Crystal & Symmetry & System & Theory & Remark & Result & measured \\
\hline
hexagonal InGaO3 & P63/mmc & - & DFT (PBEsol) & - & lattice constant a 3.329 Å; lattice constant c 12.06 Å; density 6.672 g/cm³; mean distance to the nearest neighbour 1.992 Å; mean distance from Ga to its 5 nearest neighbours 1.938 Å & a = 3.31, c = 12.039 Å (diffraction) \\
CuGeO2 & P3m1 & - & DFT (PBE) & - & volume 13.5 Å³/atom & - \\
MoWO6 & R-3m & 2 + 2 superlattice & LAK & doubtful & mean electron mass 0.27 m_e & - \\
AgCu$_3$Ni$_2$Sn$_2$ & No. 25 & - & DFT (PBEsol) & - & volume 14.0 Å³/atom & - \\
In2IBr & C2/m & 2 + 2 superlattice & DFT (PBEsol) & - & mean distance from I to its 5 nearest neighbours 3.347 Å; mean distance from Br to its 5 nearest neighbours 3.176 Å & - \\
ordered Zr$_{0.5}$Ti$_{0.5}$N & No. 12 & - & DFT (LDA) & - & volume 10.4 Å³/atom & - \\
CdCl$_2$ & - & atomically thin sheet, bilayer, parallel stacking, Cl above subsurface Cl & PBE+D3(BJ) & - & lattice constant a 3.849 Å; mean distance to the nearest neighbour 2.653 Å; height between the outermost atoms 8.777 Å; spacing of the two layers' centres 5.871 Å & - \\
ordered In$_{0.5}$Ga$_{0.5}$S & - & atomically thin sheet & HSE06@PBE & doubtful & ionization energy 7.03 eV & - \\